Calculated properties

We ran MACE-MPA-0 (machine-learned potential) on As₂O₃ (P31c) and found that its V/N is 18.9 Å^3/atom. Experimentally, As2O3 (P21/c) has a volume of 15.30 Å³/atom (diffraction).
When Hg₅S₄Te (R3m) is calculated with MACE-MPA-0+D3(BJ) (machine-learned potential), the V/N is 27.8 Å^3/atom.
We ran DFT-LDA on Cl₄GaHg (P1̄) and found that its V/N is 24.6 Å^3/atom.
We ran SevenNet-l3i5 (machine-learned potential) on Cl₄GaSeTa (C2) (remark: doubtful: it relaxed to a cell whose proportions differ from the given one's by over 8%) and found that its V/N is 34.5 Å^3/atom.
We ran r²SCAN+SOC on LaNi₂ScSn₂ (P3̄m1) (at 3 GPa) and found that its V/N is 20.3 Å^3/atom.
When SSn₆Te₅ (P3̄m1) (at 2 GPa) is calculated with DFT (PBEsol), the V/N is 28.6 Å^3/atom.
We ran r2SCAN meta-GGA on Rb4TlBr5 (I4) and found that its V/N is 40.6 Å^3/atom.
When AlGaN₂ (R3m) is calculated with PET-OMat-S (machine-learned potential), the V/N is 11.2 Å^3/atom.
We ran MS2 on MoPt2 (Fd-3m) and found that its V/N is 15.7 Å^3/atom. Experimentally, MoPt2 (Immm) has a volume of 14.77 Å³/atom (diffraction).
When Ga₂MgTe₄ (P4̄2m) is calculated with PBEsol+D3(BJ)-ATM, the V/N is 30.0 Å^3/atom.
We ran r2SCAN meta-GGA on Ge₂O₁₂Y₅ (C2/m) and found that its V/N is 12.7 Å^3/atom.
When Al₃RhRu₂ (P4/mmm) is calculated with DFT-LDA, the V/N is 12.9 Å^3/atom.
We ran GFN1-xTB (tight binding) on ZrTiSe6 (Pm) and found that its V/N is 20.0 Å^3/atom.
We ran DFT (PBEsol) on Mg₂PbS₃ (P3̄m1) (+1% (0001) biaxial strain) and found that its V/N is 20.3 Å^3/atom.
When Rb₄SeTe (P4/mmm) is calculated with vdW-DF-cx, the V/N is 46.3 Å^3/atom.
When Au₂YZn₃ (P6/mmm) is calculated with r2SCAN meta-GGA, the V/N is 17.9 Å^3/atom.